DFT results

NiCuAl2(100) surface [Imm2], 8.2 Å slab / DFT (PBE) / work function 4.32 eV
rock-salt zirconium nitride(001) surface [Fm-3m], 11.4 Å slab / optB88-vdW (remark: doubtful: it includes the strain energy of another functional's geometry) / surface energy 1.73 J/m2
zinc-blende AlAs [F-43m], (110) surface, 10.0 Å film / DFT (PBE) / ionization energy 5.20 eV; vs experimental value: AlAs (F-43m): ionisation energy 6 eV
WTaN2 [P-6m2], neutral N interstitial, 36-atom cell / rev-vdW-DF2 / density of states within about 0.4 eV of the Fermi level 0.349 states/eV per atom
LaPd2Sb2 [P4/nmm] / DFT (PBE) / volume 23.4 Å³/atom
ordered In1.5Ga0.5S3 [R3], neutral In interstitial, 30-atom supercell, referenced to the pure elements / DFT (r2SCAN) (remark: doubtful: it includes the strain energy of another functional's geometry) / formation energy 1.98 eV
ScCoTe [P-43m], neutral Co-on-Sc antisite defect (4-fold site), 24-atom host supercell / DFT (PBEsol) / spin polarisation near the Fermi level -11.80 % / net spin moment of the cell 1.768 μB / largest spin moment on one atom 1.553 μB
ordered CdBr1.5Cl0.5, 2D sheet / r2SCAN+D3(BJ) / electron affinity 3.68 eV
PdNiInSb [Pmn21], (100) surface, 7.3 Å film / PET-OMat-S (machine-learned potential) / surface energy 0.89 J/m2
yttrium orthoaluminate, (11-20)-oriented slab, approximately 11 Å thick / DFT (PBE) / ionization energy 6.46 eV
ruthenium [Fm-3m] / DFT (PBEsol) / lattice constant a 3.769 Å / density 12.54 g/cm³ / mean distance to the nearest neighbour 2.665 Å / mean distance from Ru to its 12 nearest neighbours 2.665 Å; vs experimental value: Ru (hcp, P63/mmc): density 12.36 g/cm³ (293 K, X-ray diffraction)
HfZrTiN3(010) surface [Imm2], 8.9 Å slab / revPBE / work function 1.93 eV
niobium diselenide [P63/mmc] / DFT-LDA / density of states within about 0.2 eV of the Fermi level 0.923 states/eV per atom
BaSiN2 [Cmce] / HSE06@PBE / computed smallest direct gap 4.243 eV; vs experimental value: band gap 4.1 eV (powder, diffuse reflectance)
Al3BP4, sheet / DFT (r2SCAN) / ionization energy 5.49 eV
CdHgZn2Se4 [Pm] / PBEsol+D3 (remark: doubtful: the gap is so narrow that the bands may be inverted) / hole mass (harmonic mean over directions) 0.072 m_e